r2SCAN predicts that Ca1 O3 Sn1 [R-3] (ε_[11-20] = -1%, uniaxial) has a volume of 13 Å3/atom. Experiment gives unstrained Ca1 O3 Sn1 (R-3) a volume of 13.29 Å³/atom (diffraction). r2SCAN+rVV10 predicts that Bi2 O4 Sr1 [C2/m] (ε_[001] = +2%, uniaxial) has a volume of 18 Å3/atom.